Simulation summary

PBEsol predicts that AgNO3 (R-3c, rhombohedral) (remark: without LO-TO splitting) has a top zone-centre optical mode of 1307 cm⁻¹. PET-OMAD-S (machine-learned potential) predicts that AlB2-type TiB2 (P6/mmm) (remark: without LO-TO splitting) has a top zone-centre optical mode of 886 cm⁻¹. PBE predicts that half-Heusler TiNiSn (F-43m, cubic) (remark: without LO-TO splitting) has a top zone-centre optical mode of 227 cm⁻¹. As measured, it has a highest zone-centre phonon of 255 cm⁻¹ (Raman spectroscopy). PET-OMAD-S (machine-learned potential) predicts that L10 PtZn (at 5 GPa) (remark: without LO-TO splitting) has a top zone-centre optical mode of 216 cm⁻¹. r2SCAN predicts that RhCuAl2 (P3m1) (remark: without LO-TO splitting) has a top zone-centre optical mode of 377 cm⁻¹. PBEsol predicts that Ca2ZnP2 (I4/mmm, tetragonal) (remark: without LO-TO splitting) has a top zone-centre optical mode of 421 cm⁻¹. PBEsol predicts that CsCl-type RuAl (+1.6% biaxial strain in the (001) plane) (remark: without LO-TO splitting) has a top zone-centre optical mode of 312 cm⁻¹. GFN1-xTB (tight binding) gives SiC (P-6m2, hexagonal) (-0.5% biaxial strain in the (0001) plane) (remark: doubtful: it relaxed to a cell whose proportions differ from the given one's by over 8%; without LO-TO splitting) a top zone-centre optical mode of 918 cm⁻¹. In the lab, unstrained SiC (3-layer polytype, F-43m) shows a highest zone-centre phonon of 795 cm⁻¹ (Raman). EAM (force field) gives hcp Ag (+1% biaxial strain in the (0001) plane) (remark: without LO-TO splitting) a top zone-centre optical mode of 172 cm⁻¹. PET-OMAD-S (machine-learned potential) predicts that SiSe2 (P41212) (remark: without LO-TO splitting) has a top zone-centre optical mode of 462 cm⁻¹. Experiment gives SiSe2 (bulk chain structure of edge-sharing tetrahedra, Ibam) a highest zone-centre phonon of 515 cm⁻¹ (Raman). r2SCAN predicts that HfTaN2 (P-6m2, hexagonal) (remark: without LO-TO splitting) has a top zone-centre optical mode of 657 cm⁻¹. PBEsol gives layered LiCoO2 (remark: without LO-TO splitting) a top zone-centre optical mode of 586 cm⁻¹. When LiCoO2 (R-3m) is measured, the highest zone-centre phonon is 595 cm⁻¹ (rhombohedral layered, Raman spectroscopy). PBEsol gives Cu2InAlO4 (R-3m) (remark: without LO-TO splitting) a top zone-centre optical mode of 748 cm⁻¹. PET-MAD-S 1.6 (machine-learned potential) gives Ti2VC3 (I4/mmm) (remark: without LO-TO splitting) a top zone-centre optical mode of 674 cm⁻¹. PBEsol gives rock-salt SrO (at 12 GPa) (remark: without LO-TO splitting) a top zone-centre optical mode of 267 cm⁻¹. Experimentally, SrO (Fm-3m) at ambient pressure has a highest zone-centre phonon of 224.2 cm⁻¹ (TO mode). MACE-MPA-0 (machine-learned potential) predicts that TiRhNiAl (P4mm) (remark: without LO-TO splitting) has a top zone-centre optical mode of 342 cm⁻¹. PBEsol gives wurtzite GeC (P63mc, hexagonal) (-1% biaxial strain in the (0001) plane) (remark: without LO-TO splitting) a top zone-centre optical mode of 772 cm⁻¹. PET-OMAD-S (machine-learned potential) predicts that WP (I41md, tetragonal) (remark: without LO-TO splitting) has a top zone-centre optical mode of 430 cm⁻¹. PBE predicts that AgCuAl2 (Fm-3m, cubic) (remark: without LO-TO splitting) has a top zone-centre optical mode of 213 cm⁻¹. PBEsol gives NbO (Pm-3m) (at 3 GPa) (remark: without LO-TO splitting) a top zone-centre optical mode of 525 cm⁻¹. PBEsol gives CuAu-I ordered In0.5Ga0.5As (P-4m2, tetragonal) (remark: without LO-TO splitting) a top zone-centre optical mode of 239 cm⁻¹. PBEsol gives ZrNi2Si2 (I4/mmm, tetragonal) (remark: without LO-TO splitting) a top zone-centre optical mode of 501 cm⁻¹. LDA predicts that CaAuP (F-43m) (remark: without LO-TO splitting) has a top zone-centre optical mode of 241 cm⁻¹. PET-OMAD-S (machine-learned potential) gives B11 TiAg (P4/nmm) (remark: without LO-TO splitting) a top zone-centre optical mode of 287 cm⁻¹. PW91 predicts that ordered Sc0.25Ga0.25Al0.5N (P-42m, tetragonal) (remark: without LO-TO splitting) has a top zone-centre optical mode of 691 cm⁻¹. r2SCAN gives omega-phase Zr (remark: without LO-TO splitting) a top zone-centre optical mode of 156 cm⁻¹. PBE predicts that zinc-blende AlAs (+1.5% biaxial strain in the (110) plane) (remark: without LO-TO splitting) has a top zone-centre optical mode of 340 cm⁻¹. Experiment gives unstrained AlAs (zinc blende, F-43m) a highest zone-centre phonon of 363 cm⁻¹ (Raman). PBEsol predicts that rhombohedral Al4C3 (+0.5% biaxial strain in the (0001) plane) (remark: without LO-TO splitting) has a top zone-centre optical mode of 861 cm⁻¹. In experiments on unstrained Al4C3 (R-3m), the highest zone-centre phonon is 864.4 cm⁻¹ (powder, Raman). PBEsol predicts that RbLaO2 (R-3m, rhombohedral) (at 7.5 GPa) (remark: without LO-TO splitting) has a top zone-centre optical mode of 443 cm⁻¹. PBEsol predicts that CaCd2P2 (P-3m1, trigonal) (remark: without LO-TO splitting) has a top zone-centre optical mode of 253 cm⁻¹. r2SCAN predicts that Hf2Li (I4/mmm, tetragonal) (remark: without LO-TO splitting) has a top zone-centre optical mode of 379 cm⁻¹. PBEsol gives hexagonal close-packed Y (remark: without LO-TO splitting) a top zone-centre optical mode of 153 cm⁻¹.